Simulation summary

crystal; symmetry; experiment; method; calculated energy gap [eV]
As2 Ca2 Cd1; Cmc2₁; band gap = 1.0 eV (UV/vis absorption); HSE; 1.55
Ra1 Si1; Cmcm; -; r²SCAN; 0.00